Simulation summary

According to LDA, α-quartz SiO2 (space group P3221) has a C33 of 143.9 GPa, a C44 of 50.72 GPa, a Poisson's ratio from the Hill-averaged bulk and shear moduli of 0.218, a longitudinal sound velocity vl (polycrystalline) of 5.716 km s⁻¹, a polycrystalline transverse sound velocity of 3.432 km s⁻¹ and an elastic Debye temperature θD of 502.0 K. As measured, it has a C33 of 107 GPa (quartz, single crystal), a C44 of 57.9 GPa (quartz, single crystal, 293 K), a Poisson's ratio of 0.08 (quartz, isotropic mean value for mineral), a longitudinal speed of sound of 5.73 km/s (quartz, natural), a transverse speed of sound of 4.09 km/s (295 K, Voigt-Reuss-Hill average of measured elastic constants) and a Debye temperature of 560 K (quartz, single crystal, low-temperature limit).

According to r²SCAN, PbSnCSe (space group R3m) (at 2 GPa) has a volume per atom of 26.1 Å³/atom.

According to r²SCAN, cubic aluminium nitride (AlN) (space group F-43m) has a volume per atom of 10.4 Å³/atom. When AlN (P63mc) is measured, the volume is 10.43 Å³/atom (diffraction).

According to PBEsol, tetragonal CeRuPO (space group P4/nmm) (remark: doubtful: the average over energy may be far from the value at the Fermi level itself, and can even change the other way) has a mean density of states in a window of roughly ±0.2 eV centred on EF of 1.245 states/eV per atom and a spin polarization around the Fermi energy of 60.33 %.

At the LDA level, fcc iridium shows a mean density of states in a window of roughly ±0.2 eV centred on EF of 0.875 states/eV per atom, a mean Fermi speed of 8.193 10⁵ m/s, an arithmetic mean of the Voigt and Reuss shear moduli of 251.5 GPa, a Young's modulus E in the Hill approximation of 625.5 GPa, a C11 of 673.4 GPa and a C12 of 273.2 GPa. When it is measured, the shear modulus is 209 GPa (fcc), the Young's modulus is 530 GPa (fcc, approximate), the C11 is 580 GPa (single crystal, 300 K) and the C12 is 242 GPa (single crystal, 300 K).

According to LDA, hexagonal Co3Ge2 (space group P-6m2) has a magnetization M of 0.22 μ_B/atom.

According to PBE, InGa2NAs2 (space group P3m1) has a volume per atom of 21.3 Å³/atom.

According to PBEsol, Ca2CdZnO4 (space group Pmm2) has a harmonic average of the effective mass of holes over crystal directions of 1.054 m_0.

At the TPSS level, In3AlN4 (space group Cm) (-0.75% biaxial strain in the (001) plane) shows a volume per atom of 14.4 Å³/atom.

At the CHGNet 0.3.0 (machine-learned potential) level, trigonal Ru4Ir (space group P-3m1) (uniaxially strained by -1.5% along [0001], zero transverse strain) shows a total energy per atom referenced to zero strain of 4.305 meV per atom and a uniaxial stress σ (positive in tension) of -6.465 GPa.

At the vdW-DF-cx level, KHgCl3 (space group Pm-3m) (on the lattice of KCdCl3) shows a mean density of states in a window of roughly ±0.2 eV centred on EF of 0.046 states/eV per atom.

At the PBEsol level, rhombohedral Sc2InGaSe6 (space group R3) (+3% equibiaxial strain in (0001), other strain components zero) shows a calculated smallest valence-to-conduction band gap at the same k-point of 0.936 eV.

At the PBE level, a sheet of SnP2S6 (isotropic in-plane strain of +2%) shows a mean nearest-neighbour distance of 2.118 angstrom, a separation of the outermost nuclei along the surface normal of 3.383 angstrom, a distance from tin to the closest atom in its first coordination shell of 2.633 angstrom and a longest center-to-vertex distance in the Sn coordination polyhedron of 2.633 angstrom.

According to MACE-MPA-0+D3(BJ) (machine-learned potential), trigonal aluminium antimonate (AlSbO4) (space group P3_121) has an E_form of -2.06 eV/atom.

At the PBE level, tetragonal vanadium(IV) oxide (VO2) (space group P4_2/mnm) (same cell size and shape as SnO2) (remark: without LO-TO splitting) shows a top zone-centre optical mode of 425 cm⁻¹. In experiments on unstrained VO2 (low-temperature phase, P21/c), the highest zone-centre phonon is 710 cm⁻¹ (infrared-active, E perpendicular to a_m, infrared spectroscopy).

At the PET-OMat-S (machine-learned potential) level, rhombohedral Tl6TeO6 (space group R-3) shows a volume per atom of 23.7 Å³/atom.

At the EAM (force field) level, tetragonal WFeCo3Cu3 (space group P-4m2) (remark: without LO-TO splitting) shows a top zone-centre optical mode of 294 cm⁻¹.

At the PBE level, orthorhombic Tm5Co2As (space group Amm2) shows an E_form of -0.44 eV/atom.

According to HSE06, zinc-blende ZnS has a calculated energy gap of 3.42 eV. Experiment gives it a band gap of 3.6 eV (β, 0 K).

According to LDA, LaYO3 (space group P3m1) has an electron effective mass m* of 0.96 m_0.

According to SevenNet-0 (machine-learned potential), a sheet of germanium(II) sulfide (GeS) (remark: doubtful: it relaxed to a cell whose proportions differ from the given one's by over 8%) has an average in-plane Young's modulus Y2D of 17.32 N/m.

According to PET-MAD-S 1.6+D3(BJ) (machine-learned potential), wurtzite indium mononitride (space group P6_3mc) ((10-10) in-plane biaxial strain of -1.5%) (remark: without LO-TO splitting) has a top zone-centre optical mode of 589 cm⁻¹. When InN (F-43m) is measured, the highest zone-centre phonon is 457 cm⁻¹ (film, Raman scattering).

According to vdW-DF, orthorhombic Fe6CoNi (space group Amm2) has a magnetization M of 2.16 μ_B/atom.

According to revPBE, a sheet of NbSn3S4Se4 has a mean density of states in a window of roughly ±0.2 eV centred on EF of 0.174 states/eV per atom.